gamma-GaSe [R3m], +0.8% uniaxial strain along [1-100] by PBEsol+D3 => calculated band gap 0.86 eV; vs lab value: unstrained GaSe (R3m): band gap 2.0 eV